crystal, space group, system, measured, theory, remark, energy of formation [eV per atom]
NbSnPtTe6 (niobium tin platinum telluride), R3, -, -, r2SCAN, doubtful: it includes the strain energy of another functional's geometry, -0.30
As2Sc3Se, P-3m1, -, -, PBEsol, -, -1.54
8H-zinc monosulfide, -, starting from the P63mc structure, "ZnS (F-43m): formation enthalpy = -206 kJ/mol (298 K, thermochemical tables)", PBEsol+D3(BJ), -, -0.88
Al3BN5Sc, R3m, -, -, PET-OMAD-S (machine-learned potential), -, -1.22
intermetallic Pd4Ag2Hg, Immm, -, -, r2SCAN, -, -0.12
ScPt5As, P4/mmm, -, -, r2SCAN+rVV10, -, -0.81
Ag2BaGeSe2Te2, Fmm2, -, -, LDA, doubtful: it includes the strain energy of another functional's geometry, -0.52
ordered SrSn0.5Ge0.5O3, C2/m, -, -, MACE-MPA-0 (machine-learned potential), -, -2.36
MgGa2Te4 (magnesium gallium telluride), I422, -, -, r2SCAN, -, -0.40
ordered Hf0.5Zr0.5CuGa, P-6m2, P-6m2 atomic arrangement with 75% mixed pairs, -, HSE06, doubtful: it includes the strain energy of another functional's geometry, -0.46
Br2Cl4CsIrRb, I-4m2, -, -, r2SCAN, -, -1.40
PdPtAgZn, I4/mmm, -, -, PET-OMAD-S (machine-learned potential), -, -0.32
intermetallic Ir7Sn, Fm-3m, -, -, PBEsol, -, 0.02
intermetallic V5MnFe4, P4/mmm, -, -, rVV10, -, -0.18
defect chalcopyrite HgIn2Te4, I-4, -, -, PBEsol, -, -0.26
BC3Fe2, Fmm2, -, -, r2SCAN, doubtful, 0.31
Pb3HgSSe3, Pm, -, -, HSE06, -, -0.41
Ge2IrNiSi2, R-3m, -, -, LDA, doubtful: it includes the strain energy of another functional's geometry, -0.31
Cs2SnF6 (cesium hexafluorostannate(IV)), Fm-3m, -, -, PBEsol, -, -2.78
ordered Mg0.25Cd0.75S0.75Se0.25, Fmmm, -, -, PBEsol, -, -0.73
intermetallic Co7Al2, P-3m1, ferromagnetic configuration, -, r2SCAN-L, doubtful: it includes the strain energy of another functional's geometry, -0.19
intermetallic Ca2MgPt4Al3, P-4m2, -, -, MACE-MPA-0 (machine-learned potential), -, -0.99
CaAgTeBr, R-3m, -, -, rMS-RPBEl, doubtful: it includes the strain energy of another functional's geometry, -1.20
PbSnMgSe3 (lead tin magnesium selenide), P21/m, -, -, SOGGA, -, -0.63